DFT results

[TASK] Ca2Ga2S4Se in P-3m1: calculated energy difference ΔE_g between the smallest direct and fundamental band gaps in TASK = 0.00 eV
[r2SCAN] wolframite-type magnesium wolframate in P2/c: heat of formation = -2.7 eV per atom; vs experiment: formation enthalpy = -345.2 kcal/mol (298 K)
[TASK] Li4Se4Sn in Pnma: calculated energy difference ΔE_g between the smallest direct and fundamental band gaps in TASK = 0.11 eV
[linear response in r2SCAN] Sc5Ga2O2 in Imma: electron-phonon mass enhancement parameter λ at the r2SCAN level, after any spin-orbit coupling correction = 0.38
[r2SCAN] AlIn2P3 in Cc: modulus of rigidity (G) = 39 GPa, Young's modulus = 101 GPa
[r2SCAN+rVV10] Ga4SbAs3 in P-43m: density ρ = 5.41 g cm⁻³, decomposition energy ΔE_d (compound minus competing phases) = 29 meV atom⁻¹, E_coh per atom = 3.36 eV per atom
[r2SCAN] Tb5Tl3 (111) in I4/mcm: electron work function = 3.4 eV
[r2SCAN] MgZnGa2 in Pnma: heat of formation = -0.1 eV per atom
[r2SCAN, from the elastic constants] aluminium tetraoxycarbide in Cmc2_1: polycrystalline longitudinal sound velocity = 9.26 km s⁻¹, v_t (polycrystal) = 5.16 km s⁻¹, θ_D from the elastic constants C_ij = 736 K
[PBEsol] ScTe4Zr2 in C2/m: electrical resistivity at 300 K = 124 μΩ cm
[HSE06 with independent particles] Sn2O3 in R-3, wavelength: 589: optical absorption coefficient at 589 nm (HSE06 bands) = 0 per μm, HSE06 high-frequency dielectric constant in the independent-particle approximation = 3.61, Abbe number from the HSE06 band structure = 16.8
[r2SCAN] Ga2SeSi in I-42d: LTC in the direction of easiest heat flow at 300 K from the phonon Boltzmann equation at the r2SCAN level = 11.83 W/m·K
[DD-RSH-CAM with spin-orbit coupling] BiO6VZn2 in P-1: calculated E_gap = 5.1 eV; vs experiment: band gap = 2.4 eV (powder, diffuse reflectance)
[r2SCAN+U] CaF6Ni2 in P-31m (remark: the magnetic order is undecided): largest local moment = 1.75 μB, saturation magnetisation μ_0M_s = 0.41 T, magnetic energy difference ΔE = E_other − E_FM (lowest-energy other order) = 0.0 meV per magnetic atom
[r2SCAN] dipotassium pentasulfide in P2_12_12_1: r2SCAN high-frequency relative permittivity = 4.21
[r2SCAN+rVV10] BrCdHS in P6_3mc: volume = 22 Å³/atom
[r2SCAN+rVV10] Ge2TeSe in Pm: bulk modulus = 38 GPa; vs experiment: Ge2TeSe (alloy, R3m): bulk modulus = 43 GPa (synchrotron powder XRD in a diamond anvil cell)
[r2SCAN with spin-orbit coupling] ZnAlSbTe in R3m: r2SCAN k-linear spin-splitting coefficient at the CBM = 0.12 eV Å, Rashba contribution to the spin texture at the conduction band edge (r2SCAN) = 100 %, r²SCAN single-axis weight of the spin polarisation at the bottom of the conduction band = 50 %, overall proportion of CBM spin polarization along one axis from r2SCAN = 50 %, valence-band-edge valley splitting calculated with r²SCAN = 0.000 meV
[HSE06, with r2SCAN's spin-orbit correction] Ge2MoO5 in P21/c: calculated bandgap of the photodiode absorber = 2.41 eV
[r2SCANh] B3InO6 in C2: volume = 12 Å³/atom
[r2SCAN+U] inverse spinel diiron nickel tetraoxide in Imma (remark: without LO-TO splitting): maximum zone-center phonon frequency (no LO-TO splitting) = 701 cm⁻¹; vs experiment: NiFe2O4 (alloy, Fd-3m): highest zone-centre phonon = 705 cm⁻¹ (295 K, polarized Raman)
[r2SCAN] FeGe3Mn2 (010) in Cmmm: electron work function = 4.6 eV
[r2SCAN+U] Sr2Cu(PO4)2 in C2/m: largest local moment = 0.72 μB, saturation magnetisation μ_0M_s = 0.00 T, magnetic energy difference ΔE = E_other − E_FM (lowest-energy other order) = -10.9 meV per magnetic atom
[derived from AMSET without the carriers' screening of phonons (r2SCAN's bands fitted to HSE06's, with spin-orbit coupling), and from the phonons' Boltzmann equation (r2SCAN)] diamond cubic Si in Fd-3m, temperature: 300: dimensionless figure of merit at 600 K, optimized over hole concentration, with the phonon thermal conductivity scaled from 300 K = 0.089
[r2SCAN] As6O12Ta in R-3: volume = 15 Å³/atom
[r2SCANh] hafnon (hafnium(IV) silicate): calculated smallest valence-to-conduction band separation at the same k-point = 7.36 eV, calculated energy gap including spin-orbit interaction = 6.98 eV, density ρ = 6.99 g cm⁻³, decomposition energy ΔE_d (compound minus competing phases) = -41 meV atom⁻¹; vs experiment: density = 6.97 g/cm³ (hafnon (zircon type)); HfSiO4 (amorphous): band gap = 6.0 eV
[r2SCAN] Ga8GeO14 in Pmc2_1: volume = 13 Å³/atom
[HSE06] Ca4MnO5 in I4/m: calculated E_gap = 4.4 eV
[r2SCAN+rVV10] BaBi4Mg5 in P-3m1: density ρ = 5.93 g cm⁻³, decomposition energy ΔE_d (compound minus competing phases) = 7 meV atom⁻¹, E_coh per atom = 2.69 eV per atom
[r2SCAN+D4] BiSc3Te2 in R-3m: net magnetization = 0.0 μ_B/atom
[full matrix elements in PBEsol, on HSE06's bands] barium zinc oxide in P3_121: full-matrix-element electron mobility = 64 cm2/V·s
[r2SCAN] Ac2Hg2Sn3 in Cmmm: heat of formation = -0.5 eV per atom